Calculated properties

formula  space group  observed  theory  result
(221) AlDy surface  Pm-3m  -  r2SCAN  surface energy σ 1.3 J/m²
PtSb8Te7U8  I4mm  -  r²SCAN+rVV10  mean atomic volume 28 Å³/atom
O3V2  C2/c  volume 10.01 Å³/atom (diffraction)  r²SCAN+U+rVV10  mean atomic volume 10 Å³/atom
GaIn8O28Si7  Cm  -  B3LYP  formation energy -2.3 eV atom⁻¹